Calculated properties

crystal & space group & system & method & remark & result & lab value \\
\hline
GaCu$_2$Zr & P6$_3$/mmc, no. 194 & - & PBEsol & without LO-TO splitting & maximum zone-center phonon frequency (no LO-TO splitting) 231 1/cm & - \\
Sn$_2$Ge$_5$Si$_5$ & P$\bar{4}$m2, no. 115 & neutral $\mathrm{Ge_{Si}}$ (next to 4 Sn), pure-element reservoirs, 48-atom supercell & AM05 & doubtful: it includes the strain energy of another functional's geometry & formation enthalpy -0.16 eV & - \\
K4H3F & I4/mmm & (100) surface, 13.7 Å film & r2SCAN & - & specific surface energy 0.17 J/m² & - \\
BaMg4GeSi2 & P4/mmm & neutral Ba vacancy, 32-atom cell, from the pure elements & PET-MAD-S 1.6 (machine-learned potential) & - & formation enthalpy 3.03 eV & - \\
hexagonal gadolinia & - & - & M06-2X & - & theoretical largest energy gap near the Fermi level 7.527 eV; theoretical energy separation between the highest filled and lowest empty states 7.527 eV; max. atomic spin moment m$_s$ 6.859 μ_B & Gd2O3 (Ia-3): band gap = 5.2 eV \\
Ni3AgSn2Bi & Cm & (010) surface, 4.2 Å film & HISS & - & workfunction 4.61 eV & - \\
MoReNb$_4$ & P2/m, no. 10 & - & r2SCAN & - & theoretical E$_{gap}$ 0.00 eV & - \\
Ni$_2$SnSe$_3$ & P$\bar{3}$m1, no. 164 & (0001) slab, thickness t = 5.1 Å & r²SCAN-L & - & theoretical E$_{gap}$ 0.00 eV & - \\
Hf2TiVO8 & Pmmm & neutral O vacancy (next to 2 Hf and 1 V), 36-atom cell & r2SCAN & - & avg. 1NN radial relaxation around the defect (+ outward, − inward) 0.291 Å; largest displacement magnitude among host-lattice atoms 0.375 Å & - \\
Mg4Ag3Sn & R-3m & (11-20) surface, 11.8 Å film & r²SCAN+D3(BJ)-ATM+SOC & - & N(E) within ~0.2 eV of E$_F$ 0.341 states/eV per atom & - \\
SmNbO$_4$ (samarium niobate) & C2/c, no. 15 & - & PBEsol & - & length of lattice vector a 7.086 Å; lattice parameter b 11.03 Å; unit-cell edge length c 5.094 Å; density ρ 6.763 g/cm³; mean nearest-neighbour (NN) spacing 1.965 Å; conventional unit-cell parameter β 130.7 degrees & b = 11.18 Å (powder XRD, on the paper's own axes) \\
InNi$_3$Ag & C2/m, no. 12 & - & PBEsol & - & magnetic moment per atom 0.00 μ_B/atom & - \\
Zr$_5$NO$_2$ & - & thin (110)-oriented layer, approximately 10 Å thick, indexed in the ordered unit cell, with C on the outermost O sites & HSE06 & - & theoretical E$_{gap}$ 0.00 eV & - \\
CoAsTe & P2$_1$3, no. 198 & $\mathrm{Se_{As}}$, 1 in every 16 substituted & r2SCAN & - & theoretical largest energy gap near the Fermi level 0.552 eV; theoretical energy separation between the highest filled and lowest empty states 0.000 eV & - \\
Mn$_3$GaN (manganese gallium nitride) & R$\bar{3}$m, no. 166 & $\mathrm{O_{N}}$, 1 in every 7 substituted & PBEsol & doubtful: the average over energy may be far from the value at the Fermi level itself, and can even change the other way & N(E) within ~0.4 eV of E$_F$ 0.779 states/eV per atom; spin polarization near E$_F$ -11.58 % & - \\
ScZrSnC & P-6m2 & P substituting for C, 1 in 8 & LDA & doubtful: it includes the strain energy of another functional's geometry & substitution energy E$_{sub}$ -0.59 eV & - \\